First-principles data

AlB4N5 (#160), at 10 GPa; DFT-PBEsol; computed smallest valence-to-conduction band gap at the same k-point: 3.671 eV
Na2Ga2O2SSe (Pm); hybrid DFT (HSE06); computed smallest valence-to-conduction band gap at the same k-point: 3.587 eV
Be2C3 (Pnnm), +3.6% uniaxial strain along [010], other dimensions held; hybrid DFT (HSE06); computed smallest valence-to-conduction band gap at the same k-point: 2.978 eV
SnInF5 (#71), (001) plane strained biaxially by +0.75%; DD-RSH-CAM; computed smallest valence-to-conduction band gap at the same k-point: 5.863 eV
α-GeTe (#160), +1% axial strain in the [1-100] direction; GLLB-SC; computed smallest valence-to-conduction band gap at the same k-point: 1.070 eV
Cd2MgS3 (#71), +1.5% [010]/[001] shear strain; DFT-PBEsol; computed smallest valence-to-conduction band gap at the same k-point: 0.643 eV
Ruddlesden-Popper Sr2TiO4 (I4/mmm); hybrid DFT (HSE06); computed smallest valence-to-conduction band gap at the same k-point: 3.699 eV
Al3Ga2InSb6 (#156), at 3 GPa; r2SCAN+D3(BJ)+SOC; computed smallest valence-to-conduction band gap at the same k-point: 0.390 eV
InGaSrS4 (#125); M06-2X; computed smallest valence-to-conduction band gap at the same k-point: 6.284 eV
HfAuIn (F-43m); PBE0; computed smallest valence-to-conduction band gap at the same k-point: 1.818 eV
CsHgInBr6 (P312); hybrid DFT (HSE06); computed smallest valence-to-conduction band gap at the same k-point: 3.382 eV
Nb2BaO6 (#12), ε = -2.4% along [001], all other strain components zero; hybrid DFT (HSE06); computed smallest valence-to-conduction band gap at the same k-point: 5.154 eV; elastic strain energy: 4.221 meV/atom; σ_uniaxial (tensile > 0): -3.760 GPa [expt.: unstrained Nb2BaO6 (C2221): band gap 3.84 eV (powder, diffuse reflectance)]
Sr2SeTe (#166); TASK; computed smallest valence-to-conduction band gap at the same k-point: 3.812 eV
lonsdaleite Si, (11-20) plane strained biaxially by +2%; QSGW; computed smallest valence-to-conduction band gap at the same k-point: 1.720 eV [expt.: unstrained Si (Fd-3m): smallest direct gap 3.4 eV (298 K, at Γ)]
GaAgCl3Br (#1); HISS; computed smallest valence-to-conduction band gap at the same k-point: 5.480 eV; polycrystalline shear modulus in the Voigt-Reuss-Hill approximation: 1.94 GPa; Young's modulus (Voigt–Reuss–Hill average): 5.00 GPa; νH: 0.288; polycrystalline P-wave velocity: 1.464 km s⁻¹; S-wave velocity of the polycrystalline material: 0.799 km s⁻¹
GaAl4N5 (I4/m); DFT (LDA); computed smallest valence-to-conduction band gap at the same k-point: 3.689 eV
GaAgC4N4 (#215); WC; computed smallest valence-to-conduction band gap at the same k-point: 4.086 eV
Ar (#223), at 1.5 GPa; vdW-DF2; computed smallest valence-to-conduction band gap at the same k-point: 8.192 eV [expt.: Ar (fcc, Fm-3m) at ambient pressure: band gap 14.15 eV]
In4AlPAs4 (Imm2), at 3 GPa; evGW@r2SCAN; computed smallest valence-to-conduction band gap at the same k-point: 1.289 eV
Cu2ZnSnS4 (P-42m), -3.6% biaxial strain in the (001) plane; HSEsol; computed smallest valence-to-conduction band gap at the same k-point: 1.246 eV; elastic strain energy: 16.01 meV/atom; mean in-plane normal stress in the tension-positive convention: -3.746 GPa
Cd2OS (#156); r2SCANh; computed smallest valence-to-conduction band gap at the same k-point: 0.502 eV
BiYO2I2 (#99), (001) plane strained biaxially by +2%; DD-PBE0; computed smallest valence-to-conduction band gap at the same k-point: 3.117 eV
GeO2 (#72); vdW-DF-cx; computed smallest valence-to-conduction band gap at the same k-point: 2.773 eV [expt.: GeO2 (rutile, P42/mnm): band gap 4.68 eV]
HfS3 (#11); rVV10; computed smallest valence-to-conduction band gap at the same k-point: 1.231 eV [expt.: HfS3 (monoclinic ZrSe3-type, P21/m): smallest direct gap 2.3 eV (nanostructure, UV-vis-NIR absorption)]
V2MgO6 (#12), ε = -3.6% along [100], all other strain components zero; PBE0-1/3 (remark: doubtful: a label or description may not fit the structure that was computed); computed smallest valence-to-conduction band gap at the same k-point: 5.910 eV
Ga2Ba2O5 (#74); hybrid DFT (HSE06); computed smallest valence-to-conduction band gap at the same k-point: 2.862 eV
Sc2AgAsSe2 (#119); hybrid DFT (HSE06); computed smallest valence-to-conduction band gap at the same k-point: 2.424 eV
AlYO3 (#11); hybrid DFT (HSE06); computed smallest valence-to-conduction band gap at the same k-point: 6.213 eV
GaAl3N4 (C2/m), -1.5% biaxial strain in the (001) plane; hybrid DFT (HSE06); computed smallest valence-to-conduction band gap at the same k-point: 5.350 eV [expt.: Al0.75Ga0.25N (alloy, wurtzite, P63mc): band gap 5.25 eV (film, 300 K, deep-UV photoluminescence)]
Al4In3P4As3 (#160); hybrid DFT (HSE06); computed smallest valence-to-conduction band gap at the same k-point: 1.708 eV
GeSbF5 (#15); r2SCAN+D3(BJ); computed smallest valence-to-conduction band gap at the same k-point: 3.024 eV
PbHgK2O4 (#10); DFT (LDA); computed smallest valence-to-conduction band gap at the same k-point: 0.274 eV